Simulation summary

[Tersoff (force field)] β-cristobalite silica in I-42d, tetragonal, +1.5% biaxial strain in the (110) plane (remark: without LO-TO splitting): highest-frequency Γ mode without LO–TO splitting = 1220 cm-1 [measured: unstrained SiO2 (P42/mnm): highest zone-centre phonon 966.2 cm⁻¹ (Raman)]
[PBEsol] α-diplatinum silicide, +1% uniaxial strain along [001] (remark: without LO-TO splitting): highest-frequency Γ mode without LO–TO splitting = 339 cm-1
[HSE06] SrNiAgZn2 in Cmcm (remark: without LO-TO splitting): highest-frequency Γ mode without LO–TO splitting = 206 cm-1
[PET-OMat-S (machine-learned potential)] AgMo4 in I4/m, tetragonal (remark: without LO-TO splitting): highest-frequency Γ mode without LO–TO splitting = 219 cm-1
[r2SCAN] Al4BAs3Sb2 in Cm, monoclinic (remark: without LO-TO splitting): highest-frequency Γ mode without LO–TO splitting = 566 cm-1
[PET-OMat-S (machine-learned potential)] Cr3Ta4 in P6/mmm, hexagonal, +3.6% uniaxial strain along [0001] (remark: without LO-TO splitting): highest-frequency Γ mode without LO–TO splitting = 319 cm-1
[PBEsol] InPdSr in C2/m, monoclinic (remark: without LO-TO splitting): highest-frequency Γ mode without LO–TO splitting = 147 cm-1
[rVV10] PtSnO in P3m1 (remark: doubtful; without LO-TO splitting): highest-frequency Γ mode without LO–TO splitting = 362 cm-1
[HSE06] InAuNiPd in Pmmm, orthorhombic, -3% biaxial strain in the (001) plane (remark: without LO-TO splitting): highest-frequency Γ mode without LO–TO splitting = 218 cm-1
[r2SCAN] Ag3Ni2Zr in P6/mmm, hexagonal, on the lattice of ZrNi2Zn3 (remark: without LO-TO splitting): highest-frequency Γ mode without LO–TO splitting = 443 cm-1
[r2SCAN] SnNiPd in P4/nmm, tetragonal (remark: without LO-TO splitting): highest-frequency Γ mode without LO–TO splitting = 238 cm-1
[PBEsol] Hg4Pb2Se3S3 in P1, triclinic (remark: without LO-TO splitting): highest-frequency Γ mode without LO–TO splitting = 270 cm-1